DFT results

## Gd<sub>3</sub>Ni<sub>6</sub>Si<sub>2</sub> [#229]
DFT-r2SCAN results
formation energy from the elements: -0.58 eV/atom

## Bi<sub>2</sub>NiMnO<sub>6</sub> [#15]
r²SCAN+U+rVV10 results
formation energy from the elements: -1.52 eV/atom

## FeSiB [#12]
DFT-r2SCAN results
formation energy from the elements: -0.17 eV/atom

## La<sub>2</sub>Pd<sub>2</sub>O<sub>5</sub> [#84]
DFT-r2SCAN results
formation energy from the elements: -2.41 eV/atom

## LiGaS<sub>2</sub> [#33]
DFT-r2SCAN results
formation energy from the elements: -1.19 eV/atom

## Eu<sub>2</sub>Br<sub>5</sub> [#11]
r²SCAN+rVV10 results
formation energy from the elements: -2.13 eV/atom

## Heusler Co<sub>2</sub>ZrSn
DFT-r2SCAN results
formation energy from the elements: -0.40 eV/atom

## LiCoAs [P4/nmm]
DFT-PBEsol results
formation energy from the elements: -0.52 eV/atom

## Lu2AuHg [Fm-3m]
DFT-r2SCAN results
formation energy from the elements: -0.70 eV/atom

## MgZnS2 [Pna21]
DFT-r2SCAN results
formation energy from the elements: -1.31 eV/atom

## CdSb-type ZnSb
r²SCANh results
formation energy from the elements: -0.10 eV/atom
measured: formation enthalpy = -15.8 kJ/mol (at 298 K, by drop solution calorimetry)

## SrIn<sub>2</sub>Se<sub>2</sub>S<sub>2</sub> [#66]
r²SCAN+rVV10 results
formation energy from the elements: -1.24 eV/atom